Computed values

formula & space group & system & functional & cell volume per atom [Å³ per atom] & experiment \\
\hline
SnZrTi$_2$O$_8$ & I$\bar{4}$ & - & PET-OMAD-S+D3(BJ) (machine-learned potential) & 10.4 & - \\
Na$_3$InS$_2$ & Pmmm & - & DFT (LDA) & 25.8 & - \\
BAl3As4 & Amm2 & +3% biaxial strain in the (100) plane & GFN1-xTB (tight binding) & 20.2 & - \\
18H-SiC & P3m1 & -1% biaxial strain in the (11-20) plane & DFT-PBEsol & 10.2 & unstrained SiC (R3m): volume = 10.33 Å³/atom (diffraction) \\
HfVS4 & P-4m2 & - & DFT-PBEsol & 17.9 & - \\
Al$_3$In$_2$N$_2$As$_3$ & R3m & under 2 GPa & DFT-r2SCAN & 19.1 & - \\
Cd$_4$SeTe$_3$ & P3m1 & - & SCAN & 33.2 & - \\
As$_2$Se$_3$ & C2/m & -1% isotropic strain within the (100) plane & PET-OMat-S+D3(BJ) (machine-learned potential) & 22.9 & unstrained As2Se3 (C2/m): volume = 23.13 Å³/atom (diffraction) \\
WS2 & P63/mmc & -2.4% biaxial strain in the (0001) plane & DFT (LDA) & 16.5 & unstrained WS2 (P63/mmc): volume = 17.68 Å³/atom (diffraction) \\
Ti$_3$NbSi$_4$ & Pmmm & +1.5% isotropic strain within the (001) plane & DFT-PBEsol & 14.7 & - \\
ScLuTa2O8 & P2 & +1.5% uniaxial strain along [001] & PET-OMat-S (machine-learned potential) & 12.4 & - \\
CdZnIn4O8 & F-43m & at 20 GPa & DFT-PBEsol & 11.9 & - \\